{"formula": "Li2Ca3Si2B12", "sg": "I4/mmm", "xc": "r²SCAN", "shear modulus μ [GPa]": 69, "Young's modulus [GPa]": 167}
{"formula": "Rh₃Na₂As", "sg": "R-3m", "xc": "r2SCAN+rVV10", "remark": "the magnetic order is undecided", "max. atomic moment [μ_B]": 0.28, "magnetization [T]": 0.00, "spin polarization ratio at the Fermi energy (absolute value) [%]": 0.0, "magnetic energy difference ΔE = E_other − EFM (lowest-energy other order) [meV per magnetic atom]": -1}
{"formula": "Ti₂N₂IF", "sg": "C2/c", "xc": "r2SCAN+rVV10", "bulk modulus B [GPa]": 47}
{"formula": "RhPS", "sg": "Pmn2₁", "xc": "PBE", "magnetization M [Bohr magnetons per atom]": 0.00}
{"formula": "Mg16Ti3Si5O32", "sg": "Pm", "xc": "r2SCANh", "E_form [eV atom⁻¹]": -3.10}
{"formula": "W₂Co₂Sr₃O₁₂", "sg": "P-4m2", "xc": "r²SCAN", "E_form [eV atom⁻¹]": -2.41}
{"formula": "ReRb₂O₄", "sg": "C2/m", "xc": "r²SCAN", "E_form [eV atom⁻¹]": -1.93}
{"formula": "UScS₃", "sg": "Cmcm", "xc": "PBE", "V/N [Å³ per atom]": 20.8}
{"formula": "CoKO₂", "sg": "P4/nmm", "experiment": "volume = 14.36 Å³/atom (diffraction)", "xc": "r²SCAN", "V/N [Å³ per atom]": 14.2}
{"formula": "RbAg2BS3", "sg": "Pmmn", "xc": "an optimally tuned hybrid with spin-orbit coupling", "calculated energy band gap [eV]": 2.72}
{"formula": "MnNiP₂O₇", "sg": "C2", "xc": "r2SCAN+U", "calculated lowest direct bandgap [eV]": 3.54}
{"formula": "BaPt3ZnSi4", "sg": "Cmcm", "xc": "PBEsol", "V/N [Å³ per atom]": 17.6}